| Compound | Symmetry | Case | Method | Remark | Result | experimental value |
|---|---|---|---|---|---|---|
| TbNiSb2 | P4/nmm | - | DFT (PBEsol) | - | density of states within about 0.2 eV of the Fermi level 1.949 states/eV per atom; spin polarisation near the Fermi level -69.28 %; largest spin moment on one atom 5.852 μB | - |
| Na2PdS2 | No. 36 | oxygen substitutional on sulfur (5-fold site), 1 in 20 | HSE06 hybrid DFT | - | lattice constant a 3.514 Å; lattice constant b 10.36 Å; lattice constant c 10.88 Å; mean distance from the doped site to its 2 nearest neighbours 2.105 Å; change in volume per atom -1.433 % | - |
| Sc4Pd2AuGa | R-3m | (10-10) surface, 5.4 Å film | r2SCAN meta-GGA | - | work function 3.43 eV | - |
| Hf2Zr2NbS10 | No. 164 | neutral hafnium vacancy defect, 45-atom cell | r²SCAN+D3(BJ) | - | mean outward shift of the defect site's first shell of neighbours -0.252 Å; largest shift of a host atom 0.927 Å | - |
| (100) Sc4Ru3Fe surface | No. 139 | 6.7 Å film | DFT (PBEsol) | - | surface energy 2.05 J/m2 | - |
| InAlAsSb | No. 156 | neutral antisite aluminum on the antimony sublattice, 36-atom cell, from the pure elements | HSE06 hybrid DFT | doubtful: it includes the strain energy of another functional's geometry | formation energy 2.87 eV | - |
| Nb10MoW | No. 12 | - | PET-MAD-S 1.6 (machine-learned potential) | - | bulk modulus 122 GPa | - |
| HP3-SiS2 | - | iron substitutional on silicon, 25% Fe | HSE06 hybrid DFT | - | theoretical widest gap near the Fermi level 1.624 eV; theoretical gap between filled and empty levels 0.438 eV; net spin moment of the cell 4 μB; largest spin moment on one atom 3.527 μB | - |
| (110) TiW surface | No. 67 | 6.4 Å film | BEEF-vdW | - | density of states within about 0.2 eV of the Fermi level 1.589 states/eV per atom | - |
| CaPbF6 | No. 225 | indium substitutional on lead, 1 in 4 | HSE06 hybrid DFT | doubtful: it includes the strain energy of another functional's geometry | substitution energy 1.78 eV | - |
| CrIr2Ru3 | No. 38 | - | r2SCAN meta-GGA | - | mean distance from Ir to its 12 nearest neighbours 2.671 Å | - |
| BaMnFeAs2 | I-4m2 | - | PET-OMat-S (machine-learned potential) | doubtful: it relaxed to a cell whose proportions differ from the given one's by over 8%; without LO-TO splitting | highest zone-center phonon 269 cm-1 | - |
| Hf6CuTe2 | P-62m | (10-10) surface, 13.0 Å film | vdW-DF3-opt1 | - | density of states within about 0.2 eV of the Fermi level 1.063 states/eV per atom | - |
| Cs3HSe2O8 | No. 12 | - | vdW-DF-cx | - | volume 18.7 Å³/atom | Cs3HSe2O8 (P21/m): volume 18.91 Å³/atom (diffraction) |
| Ti5Ge2Si | No. 69 | arsenic substitutional on silicon, 1 in 4 | HSE06 hybrid DFT | - | density of states within about 0.4 eV of the Fermi level 0.735 states/eV per atom | - |
| Hf2ZrS2Se4 | No. 12 | 2D form, 2 layers | HSE06+D3 | - | theoretical smallest direct gap 1.476 eV; hole mass (harmonic mean over directions) 0.211 m_e | - |